DFT results

| compound | space group | system | method | mean atomic volume [Å³ per atom] | experimental value |
|---|---|---|---|---|---|
| ordered Si0.75Sn0.25 | P-4m2 | - | MACE-MPA-0 (machine-learned potential) | 24.0 | - |
| Pb2Zr2N3F3 | Pmmm | under an applied pressure of 5 GPa | GGA-PBE | 14.8 | - |
| Pt5CoAl6 | Cmmm | - | PET-OMat-S (machine-learned potential) | 14.3 | - |
| Na2Co2SO6 | P-1 | - | PBE+U | 11.0 | - |
| Cd5S3Se2 | R3m | -0.75% uniaxial strain along [0001] | PBE+D4 | 26.7 | - |
| CsZnCrF6 | Imma | - | PBE+U | 16.4 | - |
| Ti5CN4 | R-3m | -2% (11-20) biaxial strain | GFN1-xTB (tight binding) | 9.1 | - |
| TaW6 | Fmmm | +1% (010) biaxial strain | SevenNet-l3i5 (machine-learned potential) | 16.6 | - |
| CSi2 | P3m1 | - | PET-OMat-S (machine-learned potential) | 12.9 | - |
| hcp Ag | P63/mmc | - | GGA-PBE | 17.9 | volume = 17.81 Å³/atom (diffraction) |
| Pd3AuSn2 | P-3m1 | +1% uniaxial strain along [1-100] | PW91 | 18.1 | - |
| MgCo3Ni3Sn6 | Cmm2 | +1.6% (001) biaxial strain | PET-OMat-S (machine-learned potential) | 16.8 | - |
| TaW3S4Se4 | P3m1 | - | GFN1-xTB (tight binding) | 17.8 | - |
| TaIrS4 | Pmn21 | - | PBE+D3(BJ) | 18.6 | - |
| Ti3ZrNb2N6 | P3m1 | under an applied pressure of 8 GPa | r2SCAN meta-GGA | 10.1 | - |
| In3AsSb2 | I-4m2 | - | AM05 | 33.2 | - |
| ordered Hf0.5Zr0.5O2 | P-4m2 | under an applied pressure of 8 GPa | GGA-PBEsol | 10.5 | - |
| ZnAl2Se4 | C2 | - | GGA-PBE | 24.9 | ZnAl2Se4 (I-4): volume = 23.58 Å³/atom (diffraction) |
| ordered InSe0.5S0.5 | P3m1 | - | r2SCAN+D3(BJ) | 28.0 | - |
| Hf2Au | I4/mmm | - | GGA-PBEsol | 19.7 | volume = 20.19 Å³/atom (diffraction) |
| Ni7Au | P4/mmm | -4.5% (001) biaxial strain | EAM (force field) | 11.2 | - |
| CsKMgSe2 | P-4m2 | under an applied pressure of 1.5 GPa | DFT-LDA | 30.8 | - |
| ordered Ta0.5Nb0.5P | Imm2 | - | GGA-PBEsol | 15.5 | - |
| LuGaO3 | P63/mmc | -0.8% (11-20) biaxial strain | GGA-PBE | 12.0 | - |
| zinc-blende MoN | - | - | r2SCAN+D3(BJ) | 12.3 | MoN (P63mc): volume = 10.01 Å³/atom (diffraction) |
| SnPbO3 | Amm2 | -2.4% (001) biaxial strain | AM05 | 13.8 | unstrained SnPbO3 (Fd-3m): volume = 15.39 Å³/atom (diffraction) |
| AlSb | P4/mmm | - | r2SCAN meta-GGA | 25.5 | AlSb (F-43m): volume = 28.86 Å³/atom (diffraction) |
| CuSbTe2 | R3m | at 4 GPa | GGA-PBE | 24.5 | - |
| In2GaAlS6 | P-6m2 | under an applied pressure of 1 GPa | PET-OMat-S+D3(BJ) (machine-learned potential) | 20.5 | - |
| Ba3Zr2TiO9 | P4/mmm | - | MACE-MPA-0 (machine-learned potential) | 14.7 | - |
| Ru2Co3Cu5 | P-6m2 | +1% (10-10) biaxial strain | PET-OMat-S (machine-learned potential) | 12.2 | - |
| In3V3N8 | P-6 | - | PET-OMat-S+D3(BJ) (machine-learned potential) | 14.8 | - |